r²SCAN+rVV10 predicts that BiSF (Pnma) has a volume per atom of 18.7 A^3/atom. DFT-r2SCAN predicts that Pd3Tl2Se2 (R-3m) has a volume per atom of 21.3 A^3/atom. DFT-r2SCAN predicts that TaCu2AgS4 (P-42m) has a volume per atom of 22.9 A^3/atom. r²SCAN+U gives A-site-ordered perovskite Fe4Cu3TmO12 (Im-3) a volume per atom of 9.9 A^3/atom. As measured, Fe4Cu3TmO12 (Im-3) has a volume of 9.76 Å³/atom (300 K, diffraction). r²SCAN+U gives elpasolite CrNaK2F6 a volume per atom of 14.0 A^3/atom. When it is measured, the volume is 14.17 Å³/atom (293 K, diffraction). DFT-r2SCAN predicts that ordered Mg0.5Zn0.5O (Pna2_1) has a volume per atom of 11.8 A^3/atom. r²SCAN+rVV10 gives BeZnTe2 (P-4m2) a volume per atom of 25.2 A^3/atom. r²SCAN+U gives VMn2F6 (P4_2/mnm) a volume per atom of 13.0 A^3/atom. DFT-r2SCAN gives LaCu2F6 (C2/m) a volume per atom of 14.8 A^3/atom. DFT-r2SCAN predicts that Mo2Ba3O9 (R-3c) has a volume per atom of 14.7 A^3/atom. r²SCAN+U gives CrFeZnO4 (Imma) a volume per atom of 10.5 A^3/atom. DFT-r2SCAN predicts that V5TiC3 (C2/m) has a volume per atom of 11.3 A^3/atom. DFT-r2SCAN gives Ba3ScCO3F7 (Cmcm) a volume per atom of 15.4 A^3/atom. In the lab, it shows a volume of 15.43 Å³/atom (diffraction). r²SCAN+rVV10 predicts that MgBeTe2 (Pmn21) has a volume per atom of 27.4 A^3/atom. DFT-r2SCAN gives CdCu2Nd2 (Cmmm) a volume per atom of 22.9 A^3/atom. DFT-r2SCAN gives inverse spinel TiMg2O4 (Imma) a volume per atom of 10.7 A^3/atom. DFT-r2SCAN gives Sc2GeS4 (Pnma) a volume per atom of 21.2 A^3/atom. r²SCAN+rVV10 predicts that LaO4N (Pcca) has a volume per atom of 12.7 A^3/atom. DFT-r2SCAN gives InAuBa2O4 (P4/mmm) a volume per atom of 18.4 A^3/atom. DFT-r2SCAN gives Na2La2Ti3O10 (I4/mmm) a volume per atom of 12.4 A^3/atom. In experiments on Na2La2Ti3O10 (I4/mmm), the volume is 12.36 Å³/atom (diffraction). DFT-r2SCAN gives NaZnAs (P4/nmm) a volume per atom of 20.2 A^3/atom. DFT-r2SCAN gives Cu2VO7As (Cm) a volume per atom of 12.6 A^3/atom. r²SCAN+rVV10 predicts that cubic perovskite CaCsBr3 has a volume per atom of 36.2 A^3/atom. r²SCAN+rVV10 gives W2CrSe2S4 (R3m) a volume per atom of 18.7 A^3/atom. DFT-r2SCAN predicts that TiNaCsO3 (Cmcm) has a volume per atom of 15.8 A^3/atom. r²SCAN+rVV10 predicts that IrAuF6 (P-1) has a volume per atom of 13.6 A^3/atom. DFT-r2SCAN gives Ca3SiO5 (P6_3mc) a volume per atom of 13.6 A^3/atom. In experiments on Ca3SiO5 (Cm), the volume is 13.36 Å³/atom (diffraction). DFT-r2SCAN predicts that Pd7P3 (R-3) has a volume per atom of 14.8 A^3/atom. Measurements on Pd7P3 (R3) find a volume of 14.60 Å³/atom (diffraction). r²SCAN+rVV10 gives K3Bi3HfSe8 (R-3m) a volume per atom of 30.9 A^3/atom. r²SCAN+U gives NiMgO3 (R-3) a volume per atom of 9.3 A^3/atom. r²SCAN+rVV10 predicts that InScS3 (Cmc2_1) has a volume per atom of 23.3 A^3/atom. DFT-r2SCAN predicts that SnTiSr2O6 (C2/m) has a volume per atom of 12.6 A^3/atom.